{"formula": "MgCdZn6O8", "sg": "Cm", "xc": "GGA-PBE", "remark": "doubtful: it includes the strain energy of another functional's geometry", "mixing energy relative to MgZn₃O₄ and CdZn₃O₄ in the Pm structure [meV atom⁻¹]": 2.625}
{"formula": "SnPt₂S₃Se₃", "case": "V_S⁰ (site 3 of 3) in a sheet, pure-element reservoirs, 27-atom supercell", "xc": "r²SCAN", "E_f [eV]": 2.3}
{"formula": "MoP", "sg": "P6₃/mmc, no. 194", "xc": "SevenNet-0 (machine-learned potential)", "mean atomic volume [Å^3/atom]": 15, "lab value": "MoP (P-6m2): volume 14.35 Å³/atom (diffraction)"}
{"formula": "Si₁₂CN₁₅", "sg": "P3, no. 143", "xc": "GGA-PBEsol", "largest on-site spin moment [μB]": 0.355}
{"formula": "NbMo2", "case": "(10-10) film, about 12 Å thick ({211} on the underlying cubic axes), with Re for the outermost Mo", "xc": "r²SCAN", "electron work function [eV]": 4.4}
{"formula": "ordered In₀.₅Al₁.₅O₃", "sg": "R3, no. 146", "xc": "HSE", "calculated band gap Eg [eV]": 5.5}
{"formula": "corundum-type Ga₂O₃", "case": "(0001) surface, 4.5 Å thin film", "xc": "GGA-PBE", "surface formation energy [J/m2]": 1.0}
{"formula": "NbSTe", "sg": "R3m, no. 160", "xc": "MS2", "density of states within about 0.2 eV of the Fermi energy [states/eV per atom]": 0.930, "Fermi velocity averaged over the Fermi surface [10⁵ m/s]": 2.283}
{"formula": "In2Ga3Al2As7", "sg": "P1", "case": "Ni substituting for Ga (site 3 of 3), 1 in 6", "xc": "rSCAN", "remark": "doubtful", "total spin magnetic moment of the cell [μB]": 0.222, "largest on-site spin moment [μB]": 0.157}
{"formula": "Sr₂ZrTiO₆", "sg": "I4/m, no. 87", "case": "(100) surface, 11.4 Å thin film", "xc": "vdW-DF-C09", "remark": "doubtful: it includes the strain energy of another functional's geometry", "surface formation energy [J/m2]": 1.4}
{"formula": "MoOS", "sg": "P4/nmm", "case": "sheet, 2 layers", "xc": "PBE+D3(BJ)", "density of states within about 0.2 eV of the Fermi energy [states/eV per atom]": 0.552}
{"formula": "Al3GaH12", "sg": "R-3m", "xc": "GGA-PBEsol", "E_form [eV atom⁻¹]": 0.0}
{"formula": "TiTaNb₂N₄", "sg": "P3m1, no. 156", "case": "Zr_Ta, sublattice concentration 1/4", "xc": "r²SCAN+SOC", "density of states within about 0.4 eV of the Fermi energy [states/eV per atom]": 0.306}
{"formula": "ordered MoS₁.₅Te₀.₅", "sg": "P3m1, no. 156", "xc": "PBE+D3(BJ)", "unit-cell parameter a [Å]": 3.229, "c-axis length [Å]": 12.44}
{"formula": "ordered Al₀.₅Ga₀.₅P", "sg": "P-4m2, no. 115", "xc": "GGA-PBEsol", "mean atomic volume [Å^3/atom]": 20}
{"formula": "Hf₂ZrTiO₈", "sg": "I-4, no. 82", "case": "V_Ti⁰, pure-element reservoirs, 48-atom supercell", "xc": "MACE-MPA-0 (machine-learned potential)", "E_f [eV]": 14.3}
{"formula": "Ru₂CSi", "sg": "P2₁, no. 4", "xc": "PET-MAD-S 1.6 (machine-learned potential)", "E_form [eV atom⁻¹]": 0.1}
{"formula": "Ga2TeS", "sg": "R3m", "case": "sheet, 2 layers", "xc": "r²SCAN+D3(BJ)", "remark": "doubtful", "ionisation energy [eV]": 5.7}
{"formula": "eta-Hf3N2", "sg": "R-3m", "case": "(11-20) surface, 8.0 Å film", "xc": "SevenNet-l3i5 (machine-learned potential)", "surface formation energy [J/m2]": 1.6}
{"formula": "ordered GaTe₀.₅Se₀.₅", "sg": "R3m, no. 160", "case": "Bi_Te, 14.3% Bi-doped, at a (0001) biaxial strain of -1.2% (ordered structure's axes)", "xc": "rev-vdW-DF2", "unit-cell parameter a [Å]": 3.913, "c-axis length [Å]": 24.68, "average nearest-neighbor distance at the 3-coordinate dopant site [Å]": 2.697, "lattice volume change on a per-atom basis [%]": -0.535}
{"formula": "AgIn", "sg": "C2/m, no. 12", "case": "(100) surface, 9.6 Å thin film", "xc": "WC", "electron work function [eV]": 4.2}
{"formula": "Hg2SSe", "sg": "P3m1", "case": "(11-20) surface, 4.3 Å film", "xc": "HSEsol", "calculated band gap Eg [eV]": 2.3}
{"formula": "BiSb5Se6Te3", "case": "sheet", "xc": "GGA-PBE", "mean nearest-neighbour (NN) spacing [Å]": 2.891, "height difference Δz between the highest and lowest atoms [Å]": 7.196, "unit-cell parameter a [Å]": 7.215, "mean nearest-neighbour (NN) distance of bismuth for a coordination number of 6 [Å]": 3.072, "mean nearest-neighbour (NN) distance of antimony for a coordination number of 6 [Å]": 2.999}
{"formula": "α-GeSe", "sg": "Pnma", "xc": "rVV10", "calculated maximum bandgap in the neighbourhood of the Fermi energy [eV]": 0.834, "calculated energy of the lowest unoccupied state relative to the highest occupied state [eV]": 0.834, "lab value": "band gap 1.08 eV (indirect)"}